Calculated properties

Within r2SCAN meta-GGA, Mg3Zn5Se8 [Pm] is found to have a volume of 24.0 Å3/atom.

Within DFT (PBE), CuHg3 [P63/mmc] is found to have an electronic DOS in a window of about ±0.2 eV centered on the Fermi energy of 0.303 states/eV per atom.

Within PBE+D3(BJ), Re₂Mo₂S₇Se [P3m1] is found to have a computed band gap Eg of 0.00 eV.

Within DFT (PBE), ordered Ta₀.₅Nb₀.₅N [Ama2] is found to have a d_max from Ta to its first coordination shell of 2.242 Å.

Within LAK, PbSnTe₂ [Pmma] (biaxially strained by +1% in the (001) plane) (remark: doubtful) is found to have an electronic DOS in a window of about ±0.2 eV centered on the Fermi energy of 0.060 states/eV per atom.

BaAl₂ZrO₆ [P4/mmm] was studied in r2SCAN meta-GGA, where its direction-averaged hole mass mh (harmonic mean) equals 1.873 m_0.

Zr₃InN₄ [Pm3̄m] was studied in DFT (PBE) (remark: without LO-TO splitting), where its highest optical phonon frequency at Γ equals 438 cm-1.

Within DFT (PBEsol), cubic ZrO2 [Fm-3m] (remark: without LO-TO splitting) is found to have a highest optical phonon frequency at Γ of 566 cm-1. Experimentally, ZrO2 (monoclinic, P21/c) has a highest zone-centre phonon of 753 cm⁻¹ (powder, Raman spectroscopy).

ordered MnS₀.₈Se₀.₂ [Cm] was studied in MACE-MPA-0 (machine-learned potential) (remark: without LO-TO splitting), where its highest optical phonon frequency at Γ equals 261 cm-1.

Rb₂NiF₆ [Fm3̄m] was studied in HSE06 hybrid DFT, where its computed band gap Eg equals 4.42 eV.

Within DFT (PBE), B2 ScRu ([001] axis strained by -3.6%, remaining dimensions unchanged) is found to have a lowest optical phonon frequency at Γ (imaginary shown as negative) of 219.7 cm-1.

ReNbTe4 [P-6m2] (at 4 GPa) was studied in rev-vdW-DF2, where its electronic DOS in a window of about ±0.2 eV centered on the Fermi energy equals 0.817 states/eV per atom.

CuWO3 [Pm-3m] was studied in PET-OMat-S (machine-learned potential) (remark: without LO-TO splitting), where its highest optical phonon frequency at Γ equals 651 cm-1.

Cu₆CrMn₂F₁₈ [P3̄m1] was studied in PBE+U, where its a-axis length equals 9.213 Å and its c-axis length equals 4.633 Å.

CdSiAs₂ [P3m1] was studied in DFT-LDA, where its formation energy from the elements equals 0.08 eV/atom. As measured, CdSiAs2 (I-42d) has a formation enthalpy of -74.5 kJ/mol.

Within PBE+U, KV₆O₁₅F [Amm2] is found to have a maximum local spin moment of 0.550 μB.

CdSnO₃ [C2/m] was studied in DFT (PBEsol), where its formation energy from the elements equals -1.42 eV/atom.

rock-salt BaS [Fm-3m] was studied in PET-OMat-S (machine-learned potential), where its volume equals 33.7 Å3/atom. As measured, it has a volume of 32.58 Å³/atom (diffraction).

Within r2SCAN+D3(BJ), Sc₂Bi₂AsCl [P3m1] is found to have an electronic DOS in a window of about ±0.4 eV centered on the Fermi energy of 0.709 states/eV per atom.

CsCl-type LiAg [Pm3̄m] was studied in DFT (PBE) (remark: doubtful), where its Fermi velocity averaged over the Fermi surface equals 9.174 10⁵ m/s.

L12 MnPt₃ [Pm3̄m] (P = 6 GPa) was studied in DFT (PBE) (remark: without LO-TO splitting), where its highest optical phonon frequency at Γ equals 211 cm-1.

Within PBE+D3, zinc-blende AlP [F-43m] (+1.5% shear strain between [110] and [001]) (remark: doubtful) is found to have an electron band mass of 0.32 m_0.

Sn3GeSi2N8 [Pm] was studied in SevenNet-0 (machine-learned potential), where its G_VRH equals 48.09 GPa and its polycrystalline Young's modulus (Hill) equals 127.5 GPa.

MgZn₂O₃ [I4̄m2] (+2.4% (001) biaxial strain, out-of-plane dimension fixed) was studied in rigid-ion Morse (force field), where its lowest optical phonon frequency at Γ (imaginary shown as negative) equals 144.5 cm-1.

Within DFT (PBEsol), CoNiSi4 [P4/mmm] (+1.5% biaxial strain in the (001) plane) is found to have an a-axis length of 3.832 Å, a c-axis length of 5.237 Å, a ρ of 4.966 g cm⁻³, a mean nearest-neighbor separation of 2.314 Å, a smallest first-neighbour distance of nickel of 2.331 Å and a d_max from Ni to its first coordination shell of 2.331 Å.

Within DFT (PBEsol), Ba₂SnZrO₆ [P4/mmm] (remark: doubtful) is found to have a direction-averaged hole mass mh (harmonic mean) of 1.320 m_0.

ScAlN2 [Pna21] was studied in r2SCAN meta-GGA, where its volume equals 12.2 Å3/atom.

Within r2SCAN meta-GGA, hexagonal TaSi₂ (uniaxially strained by +1.5% along [11̄00]) is found to have a mean transverse normal strain of -0.226 %.

Within DFT (PBE), TiGeO₄ [P4̄m2] is found to have a volume of 10.3 Å3/atom.

Within optB88-vdW, KNbCl₆ [I4̄m2] is found to have a highest Gamma-point phonon wavenumber of the calculated cell of 362.6 cm-1 and a ΔE (vs. P21 phase) of 7.03 meV per atom.

TaVCo₆ [P6̄m2] (P = 8 GPa) was studied in SevenNet-l3i5 (machine-learned potential), where its volume equals 11.2 Å3/atom.

CaZnPI [R3m] was studied in AM05 (remark: doubtful), where its direction-averaged hole mass mh (harmonic mean) equals 0.288 m_0.